DFT results

We ran PBE on L12 NbZn$_3$ and found that its bulk modulus is 124 GPa.

We ran LDA on TlAsGe2N4 (I-4) (at 2 GPa) and found that its volume is 13.4 Å³ per atom.

We ran r2SCAN on Ba$_2$ScTaO$_6$ (P4/mmm) (remark: doubtful: it includes the strain energy of another functional's geometry) and found that its formation energy is -3.43 eV per atom.

When KAlF4 (I-4m2) is calculated with PBE+SOC, the hole mass (harmonic mean over directions) is 4.059 m_e.

When SiC (P63/mmc) (at 2 GPa) is calculated with GFN1-xTB (tight binding) (remark: without LO-TO splitting), the highest zone-center phonon is 905 cm⁻¹. When SiC (3C (zinc blende), F-43m) at ambient pressure is measured, the highest zone-centre phonon is 797.5 cm⁻¹ (292 K, FTIR reflectance).

When ordered In$_{0.5}$Ga$_{0.5}$N (P3m1) ([0001] axis strained by +2.4%, remaining dimensions unchanged) is calculated with HSE06@PBE, the calculated band gap is 1.14 eV. Experiment gives In0.5Ga0.5N (alloy, wurtzite, P63mc) a band gap of 1.75 eV (film, 295 K, optical absorption).

We ran HSE06 on Sr2BiTaO6 (Pmm2) (at 4 GPa) and found that its calculated band gap is 2.66 eV.

We ran PBEsol on Ga$_2$AlP$_3$ (Imm2) (remark: without LO-TO splitting) and found that its highest zone-center phonon is 434 cm⁻¹.

We ran PBE on Ag$_2$PbO$_2$ (C2/c) (biaxially strained by +1.5% in the (001) plane) and found that its longest distance from Pb to its first shell of neighbours is 2.488 Å and its strain normal to the (001) plane is -1.375 %.

When InAlO$_3$ (P6$_3$/mmc) (biaxially strained by -0.5% in the (0001) plane) is calculated with PBEsol, the volume is 10.9 Å³ per atom.

We ran rSCAN on FeCoB2 (Pmn21) (remark: doubtful: it includes the strain energy of another functional's geometry) and found that its formation energy is -0.24 eV per atom.

When cubic LaGaO$_3$ (under an applied pressure of 6 GPa) is calculated with PW91, the calculated band gap is 3.47 eV. As measured, LaGaO3 (orthorhombic perovskite, Pnma) at ambient pressure has a band gap of 4.4 eV.

When TiMn2 (P63/mmc) is calculated with BLYP, the density of states within about 0.4 eV of the Fermi level is 1.351 states/eV per atom and the largest spin moment on one atom is 0.008 μB.

We ran PBEsol on a sheet of WMoO6 (+1.5% biaxial strain in its plane) and found that its energy relative to the unstrained cell is 4.303 meV/atom and its mean in-plane stress, positive in tension is 3.052 N/m.

When MnPdNi$_6$ (P4/mmm) is calculated with revPBE, the magnetic moment is 0.93 μB per atom.

When ordered Sn$_{0.125}$Ge$_{0.875}$ (R3) (biaxially strained by +1.2% in the (0001) plane) is calculated with PET-MAD-S 1.6 (machine-learned potential), the volume is 22.6 Å³ per atom.